CdGeO3 ilmenite [R-3] / r2SCAN with independent particles and HSE06's gap / Abbe value: 31.1 / spread in the absorption edge across light polarizations: 0.16 eV / IPA optical dielectric constant: 3.86 / theoretical maximum solar cell efficiency for a film 500 nm thick: 0.7 % / abs. coeff. (589 nm): 0.00 per μm
LiPt [P-6m2] / the Boltzmann equation for a metal (r2SCAN, scaled by Ziman's formula, with PBEsol's spin-orbit correction) / phonon-limited resistivity at 77 K from the Ziman formula (r2SCAN, including any spin-orbit correction): 0.90 μΩ·cm
tantalum chromium boride TaCrB4 [P6/mmm, no. 191] / Meep, on r2SCAN / 365 nm extinction ratio as a wire-grid polarizer: 28.0 dB / 365 nm transmittance as a wire-grid polarizer: 65 %
lithium lanthanum tantalum oxide Li2LaTa2O7 [I4/mmm, no. 139], (100) slab / DFT (r2SCAN) / work function: 1.67 eV
YZr4Ru5 [P4/mmm] / DFT (r2SCAN) / λ⟨ω²⟩ (r2SCAN, with any SOC correction): 51 meV² / α²F-weighted log-average phonon energy from r2SCAN, including any correction for SOC: 18.7 meV
yttrium uranium oxide Y9U5O28 [P-1, no. 2], (02-1) slab / DFT (r2SCAN) / ionization potential: 4.84 eV
intermetallic SrRh2Ga3 [Cmcm, no. 63], (010) slab / DFT (r2SCAN) / surface energy σ: 1.13 J/m^2
yttrium scandium oxide YSc2O4 [Cmcm, no. 63] / DFT-PBEsol / square-wire resistivity ρ (w = 8 nm, T = 300 K): 33.1 μΩ·cm
potassium gold oxide KAuO2 [Pmmm, no. 47] / DFT (r2SCAN) / magnetic moment per atom: 0.00 μB/atom
zirconium indium carbide Zr5In2C3 [R-3m, no. 166] / isotropic Eliashberg theory in r2SCAN / isotropic Eliashberg Tc (r2SCAN): 0.0 K
Ba2Ag2Te3 [C2/m] / hybrid DFT (HSE06) / calculated minimum direct band gap: 2.09 eV
hexagonal Li2O2 [P63/mmc] / DFT (r2SCAN) / ΔEf: -1.53 eV atom⁻¹ [observed: formation enthalpy -634.3 kJ/mol (298 K)]
sodium lithium magnesium chloride NaLiMgCl4 [Imma, no. 74] / hybrid DFT (HSE06) / calculated electronic band gap: 6.45 eV
Ruddlesden-Popper K3Ni2F7 / r2SCAN+U with the gap of HSE06, with independent particles / k_film(365 nm): 0.00 / film n at 365 nm: 1.51
GaAsS3 [Cmc21] / HSE06+D3 / magnetic moment per atom: 0.00 μB/atom
chalcopyrite ZnGeP2 / r2SCAN+rVV10 / calculated Kane energy parameter of the lowest vertical band-to-band transition: 0.00 eV
Pt2Mo-type MoNi2 / G₀W₀@r2SCAN / inelastic lifetime τ of 2 eV electrons in the G0W0 approximation: 5.8 fs / G0W0 electron inelastic scattering length at 2 eV: 2.95 nm / G0W0 electron inelastic scattering length at 5 eV: 1.7 nm / quasihole lifetime at 2 eV from one-shot GW: 4.4 fs / G0W0 hole inelastic mean free path at 2 eV: 0.9 nm
TeSeCl [C2/m] / r2SCAN+rVV10 / ΔEf: -0.31 eV atom⁻¹
AcVO4 [I41/amd] / r2SCAN+rVV10 / magnetic moment per atom: 0.00 μB/atom
chalcopyrite CuAlSe2 [I-42d, no. 122] / AMSET without the carriers' screening of phonons (r2SCAN's bands fitted to HSE06's, with spin-orbit coupling) / AMSET hole drift mobility at T = 600 K: 17 cm² V⁻¹ s⁻¹ / AMSET power factor S²σ at optimal hole doping at 600 K: 16.6 μW/(cm K²) / p-type Seebeck coefficient S (10¹⁹ cm⁻³, 600 K, AMSET): 439 uV/K / dimensionless figure of merit at 600 K, optimized over hole concentration, for an assumed phonon thermal conductivity: 0.57 / hole drift mobility along the second-best axis at T = 600 K from AMSET: 16 cm² V⁻¹ s⁻¹ / polar optical phonon scattering rate of holes in the pure crystal at 600 K: 95.2 per ps
Y6Se2S [P2_1/c, no. 14] / DFT (r2SCAN) / shear modulus G: 34 GPa / Young's modulus (Y): 87 GPa
melilite-type Ba2ZnGe2OS6 / r2SCAN+rVV10 / magnetic moment per atom: 0.00 μB/atom
hafnium zirconium nitride Hf2Zr3N4 [C2/m, no. 12] / DFT (r2SCAN) / shear modulus G: 120 GPa / Young's modulus (Y): 305 GPa
AlF3 [P4/nmm] / DFT (r2SCAN) / ΔEf: -3.85 eV atom⁻¹ [observed: AlF3 (R-3c): formation enthalpy -1504 kJ/mol, or -3.897 eV/atom (298 K)]
KNd(CO3)2 [Pmn2_1, no. 31] / hybrid DFT (HSE06) (remark: 4f levels left out) / calculated electronic band gap: 6.31 eV
Fe4Ni5Zn [Pmmm] / r2SCAN+DMFT at 600 K with a fixed double counting / daylight transmittance of a 10 nm film of the metal from dynamical mean-field theory: 23 % / band gap in the paramagnetic state (DMFT optics): 0.0 eV / ∫σ_DMFT(ω)dω/∫σ_band(ω)dω for ħω below 0.5 eV: 62 % / α(5000 nm) from DMFT: 32.4 per μm / 5000 nm optical reflectivity within DMFT: 86 % / share of incident solar energy absorbed by a flat surface in DMFT: 30.7 %
Sc2(TeO3)3 [P2_1/c, no. 14] / DFT (r2SCAN) / mean atomic volume: 15.2 Å^3/atom [observed: volume 14.97 Å³/atom (298 K, diffraction)]
intermetallic Cu6ZnAl3 [P2_1/m, no. 11] / DFT (r2SCAN) / crystal density: 7.01 g/cm^3 / energy relative to competing phases: 14 meV atom⁻¹ / cohesion energy: 3.76 eV atom⁻¹ / density of states at the Fermi level: 0.25 per eV per atom
actinium indium sulfide Ac3InS6 [Cmc2_1, no. 36] / hybrid DFT (HSE06) / calculated electronic band gap: 3.39 eV
Bi3Te2Se2 [C2/m, no. 12] / HSE06, intrinsic part, bands filled at 300 K / spin Hall conductivity (HSE06): 84 ħ/e S/cm / SHC for spin along the spin-current direction (HSE06): 38 ħ/e S/cm
SmZnPO [R-3m] / hybrid DFT (HSE06) / a-axis lattice thermal conductivity at 300 K (BTE, HSE06): 9.84 W/mK / bb component of the lattice thermal conductivity tensor at 300 K (BTE with HSE06 force constants): 9.84 W/mK / c-axis lattice thermal conductivity at 300 K from the Boltzmann transport equation with HSE06: 5.47 W/mK / thermal-conductivity-weighted median phonon mean free path at 300 K from HSE06 BTE calculations: 71.3 nm / directionally averaged lattice thermal conductivity κL of the isotopically pure crystal at 300 K from the HSE06 phonon BTE: 8.67 W/mK / four-phonon scattering fraction for heat-carrying phonons at 300 K (BTE, HSE06): 6.2 %
ZnAlON [P3m1, no. 156] / DFT (r2SCAN) / ΔEf: -1.69 eV atom⁻¹